Calculated properties

crystal  symmetry  system  measured  method  remark  result
barium pyrophosphate  C2/m, no. 12  -  -  LC-ωPBE  -  calculated band gap Eg 12.00 eV
Al4N3P  Cm  -  -  MACE-MPA-0 (machine-learned potential)  -  modulus of rigidity (Hill average) 70.79 GPa; VRH-averaged elastic modulus E 183.1 GPa; Voigt-Reuss-Hill Poisson ratio ν_VRH 0.293; HV (empirical estimate) 10.69 GPa; longitudinal sound velocity vl (polycrystalline) 9.107 km s⁻¹; polycrystalline transverse sound velocity 4.928 km s⁻¹
BaTi2SnO6  P4/mmm, no. 123  -  -  DFT-HSE06  -  calculated band gap Eg 2.50 eV
calcium nitride chloride  R-3m, no. 166  [1-100], [11-20] shear strain component = +1.5%  -  HSE06@PBE  -  calculated Eg^dir 3.652 eV
Ga2Al2NP3  P3m1, no. 156  +3% [0001] uniaxial strain, lateral dimensions fixed  -  DFT-PBEsol  -  calculated band gap Eg 0.00 eV
Hf5Ru3  P4/mmm, no. 123  -  -  r2SCAN-L  -  formation energy -0.59 eV/atom
triiron nitride  P-6m2, no. 187  -  -  DFT-PBEsol  -  lowest Γ-point phonon frequency excluding acoustic modes (imaginary reported as negative) 131.0 cm-1
Zn2GaAl  Pmma  -  -  DFT-r2SCAN  -  volume per atom 15.4 Å3/atom
lithium aluminum selenide  I-42d, no. 122  -  -  DFT-PBEsol  doubtful  c-axis length 10.69 Å
TiAu2  I4/mmm, no. 139  -1.5% (110) biaxial strain  -  AM05  doubtful: the smearing may have much effect on the result  net magnetic moment μ 0.02 Bohr magnetons per atom
InMnVF6  P-31c, no. 163  -  -  PET-OMat-S (machine-learned potential)  -  incompressibility 31 GPa
CoPt2Ni3Si6  P4mm, no. 99  under uniaxial strain of -0.5% in the [110] direction  -  DFT-r2SCAN  -  volume per atom 12.5 Å3/atom
KSeO4  P-1, no. 2  under uniaxial strain of +0.75% in the [100] direction  -  HSE06+BSE  -  binding energy Eb of the lowest-energy direct exciton 3.523 eV; energy of the first bright exciton 4.276 eV
CaCoNiSi2  I-4m2, no. 119  using the CaCoNiGe2 cell parameters  -  PBEsol+DMFT  -  maximum long-time d-shell magnetic moment in the paramagnetic phase 0.312 Bohr magnetons; instantaneous d-shell moment (maximum over sites) 1.398 Bohr magnetons; mass enhancement m*/m 1.379
B2 YbIn  -  -  volume 27.60 Å³/atom (diffraction)  PET-OMat-S (machine-learned potential)  -  volume per atom 25.6 Å3/atom
Ti6TeS  Pm  -  -  r2SCAN+rVV10  -  density of states within about 0.4 eV of the Fermi energy 0.796 states/eV per atom; energy per atom referenced to the Amm2-ordered phase with 0% unlike pairs 0.598 meV/atom